Calculated properties

| Compound | Symmetry | Case | Functional | Remark | Maximum zone-center phonon frequency (no LO-TO splitting) [cm⁻¹] | observed |
|---|---|---|---|---|---|---|
| Zn4SSeTe2 | P3m1 | - | Stillinger-Weber (force field) | without LO-TO splitting | 413 | - |
| trigonal ordered Al0.25Ga0.75N | P3m1 | under uniaxial strain of -2.25% in the [11-20] direction, other dimensions fixed | PET-OMAD-S (machine-learned potential) | without LO-TO splitting | 765 | - |
| trigonal divanadium nitride | P-3m1 | - | DFT (LDA) | without LO-TO splitting | 653 | - |
| L10 NiCu | - | - | EAM (force field) | without LO-TO splitting | 277 | - |
| tetragonal BaTiO3 | P4mm | -3% biaxial strain in the (100) plane | rigid-ion Morse (force field) | doubtful; without LO-TO splitting | 687 | unstrained BaTiO3 (tetragonal perovskite, P4mm): highest zone-centre phonon = 520 cm⁻¹ (powder, 300 K, Raman spectroscopy) |
| Ga4TeSe3 | P3m1 | - | PBE+D3(BJ) | without LO-TO splitting | 296 | - |
| ordered W0.5Mo0.5S2 | - | two-dimensional structure, in-plane εxx = εyy = +1.5% | PET-OMAD-S (machine-learned potential) | without LO-TO splitting | 444 | - |
| wurtzite boron nitride | - | under uniaxial strain of -3% in the [11-20] direction, other dimensions fixed | DFT-PBEsol | without LO-TO splitting | 1140 | unstrained BN (hexagonal, P63/mmc): highest zone-centre phonon = 1370 cm⁻¹ (Lorentz oscillator parameters from literature infrared data) |
| ScInAl2N4 | Pm | - | PET-OMat-S (machine-learned potential) | without LO-TO splitting | 690 | - |
| rhombohedral magnesium metasilicate | R3c | (0001) biaxial strain, ε = -2.4% | DFT-PBE | without LO-TO splitting | 845 | unstrained MgSiO3 (R-3): highest zone-centre phonon = 802 cm⁻¹ (powder, 293 K, Raman spectroscopy) |
| rhombohedral Sb1 Sc1 Se1 Te2 | R3m | - | DFT (LDA) | without LO-TO splitting | 245 | - |
| trigonal Cd2 Hg1 S2 Se1 | P3m1 | (0001) biaxial strain, ε = +0.8% | PBE+D3(BJ) | without LO-TO splitting | 284 | - |
| w-indium nitride | - | - | DFT-PBEsol | without LO-TO splitting | 560 | InN (F-43m): highest zone-centre phonon = 457 cm⁻¹ (film, Raman scattering) |
| rock salt silver fluoride | - | - | DFT-PBE | without LO-TO splitting | 164 | zone-centre TO phonon = 5.1 THz (NaCl structure) |
| monoclinic In8 N5 Sb3 | Pm | - | PET-MAD-S 1.6 (machine-learned potential) | without LO-TO splitting | 646 | - |
| orthorhombic ordered Cd0.5Zn0.5S0.5Se0.5 | Pmc2_1 | under uniaxial strain of +2.4% in the [010] direction, other dimensions fixed | DFT-PBEsol | without LO-TO splitting | 273 | - |
| monoclinic intermetallic FeCo2Mn | C2/m | - | PET-OMat-S (machine-learned potential) | without LO-TO splitting | 308 | - |
| orthorhombic intermetallic Al3Mo2 | Fmmm | - | SevenNet-l3i5 (machine-learned potential) | without LO-TO splitting | 357 | - |
| tetragonal S1 Se2 Zn3 | I-4m2 | -1% [001] uniaxial strain | MACE-MPA-0 (machine-learned potential) | without LO-TO splitting | 276 | - |
| TaNbC2 | R-3m | -3% biaxial strain in the (0001) plane | DFT-PBE | without LO-TO splitting | 682 | - |
| orthorhombic chromium molybdenum nitride (CrMoN2) | Pmm2 | - | SevenNet-0 (machine-learned potential) | without LO-TO splitting | 649 | - |
| trigonal ordered In0.5Sc0.5N | P3m1 | - | SevenNet-0 (machine-learned potential) | without LO-TO splitting | 552 | - |
| trigonal As3 In6 P1 Sb2 | P3m1 | - | PET-MAD-S 1.6 (machine-learned potential) | without LO-TO splitting | 315 | - |
| monoclinic ordered Hf0.25Ti0.75Si0.5Ge0.5 | Pm | - | PET-OMAD-S (machine-learned potential) | without LO-TO splitting | 435 | - |
| cubic intermetallic MnRu | Pm-3m | - | PET-OMat-S (machine-learned potential) | without LO-TO splitting | 221 | - |
| tetragonal Mo1 O1 S1 | P4/nmm | - | DFT-PBEsol | without LO-TO splitting | 723 | - |
| Pb2CO2 | I-4m2 | - | MACE-MPA-0+D3(BJ) (machine-learned potential) | without LO-TO splitting | 512 | - |
| rhombohedral ordered Cs2Sn0.5Ge0.5Cl6 | R-3m | - | DFT-PBEsol | without LO-TO splitting | 318 | - |
| trigonal barium tin sulfide (BaSnS3) | P3m1 | - | optB88-vdW | without LO-TO splitting | 314 | - |
| tetragonal bismuth phosphate | I4_1/amd | - | PET-OMAD-S (machine-learned potential) | without LO-TO splitting | 988 | BiPO4 (P21/c): highest zone-centre phonon = 1076 cm⁻¹ (FTIR of powder) |
| tetragonal yttrium indium nitride (YInN2) | P4/mmm | - | PET-MAD-S 1.6 (machine-learned potential) | without LO-TO splitting | 462 | - |
| GeSi3 | P-4m2 | +3% biaxial strain in the (100) plane, other dimensions held | MACE-MPA-0 (machine-learned potential) | without LO-TO splitting | 373 | Si0.75Ge0.25 (diamond-type random alloy, Fd-3m): highest zone-centre phonon = 502 cm⁻¹ (film, 300 K, Raman scattering) |